Simulation summary

Crystal	Symmetry	lab value	Theory	Remark	Theoretical bandgap energy [eV]
ZrAs2O7	P21/c	-	HSE06	-	6.12
AgAu2Sn3	Pnma	-	r²SCAN	-	0.00
V4MoCr5	P4/mmm	-	r²SCAN	-	0.00
Ba<sub>3</sub>Pt<sub>2</sub>In	P2<sub>1</sub>/c	-	r²SCAN	-	0.00
Cr<sub>2</sub>N	Pbcn	Cr2N (P-31m): band gap 0 eV (metallic, no gap)	r²SCAN	-	0.00
ScMnFeGe2	I-4m2	-	HSE06	-	0.00
Rb<sub>2</sub>AuBr<sub>2</sub>Cl<sub>2</sub>	P-1	-	HSE06	-	1.56
LaPdGa<sub>5</sub>	P4/mmm	-	r²SCAN	-	0.00
Ba<sub>4</sub>In<sub>2</sub>N	I4<sub>1</sub>/amd	-	r²SCAN	-	0.00
Rb<sub>2</sub>In<sub>7</sub>Bi	P-4m2	-	r²SCAN	-	0.00
CrNiIr6	P4/mmm	-	HSE06	-	0.00
C<sub>10</sub>H<sub>9</sub>NO<sub>3</sub>S	P-1	-	HSE06	-	4.54
Ba5(PO4)3Br	P63/m	-	r²SCAN	-	5.81
CsCe<sub>2</sub>S<sub>6</sub>	Amm2	-	HSE06	-	0.70
SiO<sub>2</sub>	Imma	SiO2 (phase not stated): band gap 9.0 eV (indirect)	HSE06	-	7.17
NaScSn<sub>2</sub>F<sub>8</sub>	P-1	-	HSE06	-	5.22
RbV2SbO8	C2/m	-	r²SCAN	-	3.19
Cu<sub>3</sub>GeO<sub>4</sub>	Cm	-	HSE06	-	0.33
Li<sub>4</sub>Tm<sub>3</sub>YS<sub>8</sub>	R-3m	-	r²SCAN	4f levels left out	2.42
CsBiN	C2/m	-	HSE06	-	0.00
Rb<sub>2</sub>CoBeH<sub>6</sub>	P-3m1	-	r²SCAN	-	0.00
K<sub>6</sub>U<sub>2</sub>Mo<sub>4</sub>O<sub>21</sub>	P-1	-	HSE06	-	4.19
ordered BaZr<sub>0.5</sub>Ti<sub>0.5</sub>O<sub>3</sub>	Fm-3m	BaZr0.5Ti0.5O3 (alloy, Pm-3m): band gap 3.3 eV (diffuse reflectance)	GW (G0W0 from r2SCAN)	-	4.16
ordered Zr<sub>0.5</sub>Ti<sub>1.5</sub>Mo	P4/mmm	-	r²SCAN	-	0.00
Ti<sub>4</sub>NiSi<sub>4</sub>	Pnma	-	HSE06	-	0.00
Mn<sub>6</sub>Co<sub>5</sub>Ni	Immm	-	r²SCAN	-	0.00
Hg2PuCl8	P-1	-	HSE06	-	2.10
KBa4As3O	I4/mcm	-	HSE06	-	1.90
C<sub>9</sub>H<sub>3</sub>DyO<sub>6</sub>	P4<sub>3</sub>22	-	HSE06	4f levels left out	4.93
Bi2NiUO8	Cmmm	-	HSE06	-	0.00
CaHg2CdF8	I-4m2	-	r²SCAN	-	2.69
Sr3Au2P4	C2/m	-	HSE06	-	0.00